First-principles data

Crystal  Symmetry  Case  measured  Method  Result
ordered In0.5Al0.5Sb  R3m  at 1.5 GPa  -  PBE  softest optical mode frequency at q = 0 (negative if unstable) 37.64 cm-1
purple plague (AuAl2)  -  -1% uniaxial strain along [111]  unstrained AuAl2 (Fm-3m): volume = 18.00 Å³/atom (diffraction)  optB88-vdW  atomic volume 19.0 A^3/atom
MgZnO2  C2/c  -  Mg0.5Zn0.5O (alloy): band gap = 4.5 eV (film, metastable solid solution)  WC  computed band gap 2.00 eV
Ti3TaNb4Ru8  P4mm  at 4 GPa  -  r2SCAN  lattice constant a 3.044 Å; c lattice constant 25.97 Å; volumetric mass density 10.38 g/cm^3; avg. NN distance r_NN 2.663 Å; shortest bond length from Ru to its first coordination sphere 2.600 Å; maximum distance from Ru to its first-shell neighbors 3.364 Å
Sn2GeSiO8  P3m1  -  -  MACE-MPA-0 (machine-learned potential)  atomic volume 23.8 A^3/atom
Ta2Mo2SeTe7  Pm  +0.75% biaxial strain in the (001) plane  -  r2SCAN+rVV10  lattice constant a 6.449 Å; unit cell dimension b 3.539 Å; c lattice constant 13.57 Å; volumetric mass density 8.199 g/cm^3; avg. NN distance r_NN 2.724 Å; shortest bond length from Te to its first coordination sphere 2.694 Å
AsSbSTe2  -  sheet, +3% biaxial strain in its plane  -  PBE+D3(BJ)  computed band gap 0.71 eV
ordered Ge0.5Si0.5C  P-3m1  -  -  rev-vdW-DF2  computed minimum direct band gap 1.498 eV
ordered Pd2Ge0.5Si0.5  P-6m2  -  -  PBEsol  enthalpy of formation -0.50 eV atom⁻¹
SrTiNi2P2  R3m  -  -  vdW-DF-cx  computed band gap 0.00 eV
rock-salt CsCl  -  -1% biaxial strain in the (001) plane  unstrained CsCl (Pm-3m): band gap = 8.1 eV  HSE06@PBE  computed band gap 6.28 eV
cadmium selenide CdSe  P6_3/mmc  -  CdSe (P63mc): formation enthalpy = -136 kJ/mol, or -0.7048 eV/atom  r2SCAN+D4  enthalpy of formation -0.62 eV atom⁻¹
erniggliite (Tl2As2SnS6)  -  +1.2% biaxial strain in the (0001) plane  unstrained Tl2As2SnS6 (P-3): a = 6.68, c = 7.164 Å; unstrained Tl2As2SnS6 (erniggliite, P-3): density = 5.24 g/cm³ (X-ray density)  r2SCAN  lattice constant a 6.795 Å; c lattice constant 7.246 Å; volumetric mass density 4.984 g/cm^3; avg. NN distance r_NN 2.475 Å; shortest bond length from S to its first coordination sphere 2.259 Å; maximum distance from S to its first-shell neighbors 2.259 Å
ordered Si0.5Ge2.5Sb4  Pm  -  -  PET-OMat-S (machine-learned potential)  softest optical mode frequency at q = 0 (negative if unstable) -58.44 cm-1
platinum nickel silicide PtNiSi2  Pmc2_1  -  -  PET-OMAD-S (machine-learned potential)  atomic volume 13.3 A^3/atom
Al3P2As  P3m1  +2.25% shear strain between [1-100] and [11-20]  -  PBE0  computed band gap 2.63 eV